Compound	expt.	Functional	Shear modulus G [GPa]	Elastic modulus (E) [GPa]	ν	Mass per unit volume [g/cm^3]	K [GPa]	A^U
α-zinc diphosphide	shear modulus 39.3 GPa (single crystal, ultrasonic velocities), density 3.51 g/cm³ (tetragonal), bulk modulus 63.6 GPa (by ultrasound, on a single crystal)	r2SCAN	47.5	118	0.24	3.59	77.3	0.23